First-principles data

fluorite-type CoSi2 (Fm-3m), at 2 GPa; r2SCAN; computed bandgap energy: 0.0 eV
ScNbO4 (scandium orthoniobate) (P-4m2, tetragonal); HSE06; computed bandgap energy: 3.3 eV; vs experimental value: ScNbO4 (P2/c): optical gap 4.8 eV (from a fit with excitons, not a Tauc plot, at room temperature, by diffuse reflectance, on a powder)
Ga2S2Se (P-3m1, trigonal), under 2 GPa pressure; r2SCAN; computed bandgap energy: 0.0 eV
GaVC2 (P6_3mc, hexagonal); revPBE; computed bandgap energy: 0.4 eV